Formula  Symmetry  Theory  Volume [Å³/atom]  experiment
NaRh2NbO6  C2/m  DFT (r2SCAN)  13.4  -
Si3O4N2H2  No. 15  r2SCAN+rVV10  10.7  -
Ta3FeRu4  No. 55  DFT (r2SCAN)  15.0  -
CsMgCl3·6H2O  No. 15  DFT (r2SCAN)  13.4  CsMgH12Cl3O6 (P1): volume 13.37 Å³/atom (diffraction)